{"formula": "trigonal SnGe2Te3", "sg": "P-3m1, no. 164", "case": "+1% (0001) biaxial strain", "xc": "PET-OMat-S (machine-learned potential)", "V/N [Å³/atom]": 29}
{"formula": "rhombohedral ScZnAlO4", "sg": "R3m, no. 160", "case": "+2% (0001) biaxial strain", "xc": "DFT (PBE)", "energy relative to the unstrained structure [meV/atom]": 7.490, "average in-plane normal stress (+ tensile, − compressive) [GPa]": 5.177}
{"formula": "corundum-type indium sesquioxide", "case": "-1% (0001) biaxial strain", "xc": "PBE0@PBE", "calculated min. direct gap [eV]": 3.170, "expt.": "unstrained In2O3 (cubic, Ia-3): band gap = 2.8 eV"}
{"formula": "hexagonal carborundum (SiC)", "sg": "P6_3/mmc, no. 194", "xc": "DFT-LDA", "remark": "without LO-TO splitting", "ω_max(Γ) [cm^-1]": 1024, "expt.": "SiC (3C (zinc blende), F-43m): highest zone-centre phonon = 797.5 cm⁻¹ (292 K, FTIR reflectance)"}
{"formula": "hexagonal gallium(III) nitride", "case": "-1.5% (0001) biaxial strain", "xc": "r2SCAN meta-GGA", "V/N [Å³/atom]": 11, "expt.": "unstrained GaN (P63mc): volume = 11.52 Å³/atom (diffraction)"}
{"formula": "cubic yttrium(II) oxide (YO)", "sg": "F-43m, no. 216", "xc": "DFT (PBEsol)", "V/N [Å³/atom]": 18}
{"formula": "Li2TaNbO6", "sg": "R3", "xc": "DFT (PBEsol)", "V/N [Å³/atom]": 11}
{"formula": "monoclinic TlNaH2O2", "sg": "Pm, no. 6", "xc": "DFT (PBEsol)", "direction-averaged hole mass mh (harmonic mean) [m0]": 0.760}
{"formula": "MgRuAs2", "sg": "R3m", "xc": "DFT (PBE)", "V/N [Å³/atom]": 24}
{"formula": "hexagonal zinc telluride", "sg": "P6_3mc, no. 186", "xc": "PET-OMAD-S (machine-learned potential)", "c44 [GPa]": 20.22, "Voigt-Reuss-Hill Poisson ratio ν_VRH": 0.292, "aggregate compressional wave velocity VP [km s⁻¹]": 3.724, "aggregate shear-wave velocity VS [km s⁻¹]": 2.018, "Debye temperature from elastic constants [K]": 220.8, "expt.": "ZnTe (F-43m): Poisson's ratio = 0.3, longitudinal speed of sound = 3.8 km/s (298 K), Debye temperature = 223 K"}
{"formula": "orthorhombic In2AlGaAsSb3", "sg": "Amm2, no. 38", "case": "sheared by +1.8% between the [001] and [010] axes", "xc": "HSEsol", "remark": "doubtful: the step to a band edge, which was taken from another method's bands, may not hold here", "calculated Eg [eV]": 0.0}
{"formula": "Ag2PdSn", "sg": "Pmm2", "xc": "DFT (PBE)", "V/N [Å³/atom]": 18}